In experiments on unstrained AgSnF6 (P-1), the volume is 14.73 Å³/atom (diffraction). PET-OMAD-S (machine-learned potential) predicts that AgSnF6 in P-1 (+1.5% isotropic strain within the (001) plane) has an average volume per atom of 15.6 Å³ per atom.
r2SCAN gives CdCuO2 in I-42d a ρ_calc of 6.354 g/cm3, a nearest-neighbor distance averaged over all atoms of 2.011 Å, a cell parameter a of 4.719 Å, a lattice parameter c of 9.763 Å and a mean distance d_avg of the 4 nearest atoms from the Cu site of 1.948 Å.
LDA predicts that InAl2PAs2 in I-4m2 (pressure: 2 GPa) has an average volume per atom of 22.4 Å³ per atom.
r2SCAN gives Ag2CdGeSe3Te in Cm (+1.6% biaxial strain in the (010) plane) (remark: without LO-TO splitting) a highest phonon wavenumber at q = 0 (without LO–TO splitting) of 256 1/cm.
HSE06 gives tribarium silicate in P-43m a calculated VBM–CBM gap of 4.44 eV.
r2SCAN+D3(BJ) predicts that NaO2Cl in C2/c (+1% uniaxial strain along [001]) (remark: without LO-TO splitting) has a highest phonon wavenumber at q = 0 (without LO–TO splitting) of 843 1/cm.
HSE12s predicts that Rb4H4TeSSe2 in Cm has a frequency of the lowest Γ-point optical mode (negative values denote imaginary frequencies) of 29.06 1/cm.
PET-OMAD-S (machine-learned potential) predicts that AgPS in Pnma (-2.4% biaxial strain in the (001) plane) (remark: without LO-TO splitting) has a highest phonon wavenumber at q = 0 (without LO–TO splitting) of 511 1/cm.
HSE06 predicts that BaTa2F6 in P-31m has a calculated VBM–CBM gap of 0.61 eV.
PBEsol predicts that AcZn2VN4 in I-42m (uniaxial strain ε = +2% along [001]) has an E_strained − E_unstrained of 1.216 meV atom⁻¹ and an axial stress under uniaxial loading (tensile positive) of 1.453 GPa.
optPBE-vdW predicts that WSeTe in Cm has an average volume per atom of 24.4 Å³ per atom.
HISS+SOC gives TiSi6C7 in R3m a calculated minimum direct energy gap of 2.601 eV.
rev-vdW-DF2 gives Y5N4 in R-3m (remark: doubtful: it includes the strain energy of another functional's geometry) an E_f of -1.72 eV/atom.
PBEsol predicts that yttrium dialuminide in P63/mmc has an electrical resistivity at 300 K of 28.8 μΩ cm.
rVV10 gives ordered LaGa0.5Al0.5 in R3m an average volume per atom of 27.6 Å³ per atom.
r2SCAN predicts that aluminium tetraoxycarbide in Cmc21 (uniaxial strain ε = +2% along [010]) has a calculated VBM–CBM gap of 4.35 eV.
PBEsol predicts that AgZr6Al in P4/mmm has an average volume per atom of 20.4 Å³ per atom.
As measured, unstrained HfO2 (phase not stated) has a thermal conductivity of 1.14 W/(m K) (298 to 698 K) and a thermal conductivity of 1.67 W/(m K) (311 K). PET-OMat-S (machine-learned potential) gives rutile hafnium(IV) oxide in P42/mnm (-2% isotropic strain within the (001) plane) an isotropic average of the lattice thermal conductivity tensor at room temperature of 19.72 W/(m·K), a lattice contribution to the thermal conductivity normal to the c axis at room temperature of 17.52 W/(m·K), a lattice contribution to the c-axis thermal conductivity at room temperature of 24.11 W/(m·K) and an isotropic average of the lattice thermal conductivity tensor at room temperature in the absence of isotopic disorder of 19.80 W/(m·K).
PBEsol gives ordered Rb2Se0.5Te0.5 in R-3m (-1.2% isotropic strain within the (11-20) plane) a calculated VBM–CBM gap of 1.80 eV.
HSE06 gives NbSi in P213 an average volume per atom of 15.8 Å³ per atom.
r2SCAN predicts that SrLa2TiO6 in C2/m has an orientationally averaged effective hole mass (harmonic average) of 1.680 m_e.
HSE06 predicts that PtPbF6 in R-3 has a calculated VBM–CBM gap of 4.18 eV.
rVV10 gives fluorite-type PtGa2 in Fm-3m a DOS near E_F (about ±0.2 eV) of 0.467 states/eV per atom and an average band velocity magnitude at E_F of 8.721 10⁵ m/s.
sX-LDA gives B3PAsSb in P3m1 (at 2 GPa) a calculated minimum direct energy gap of 2.198 eV.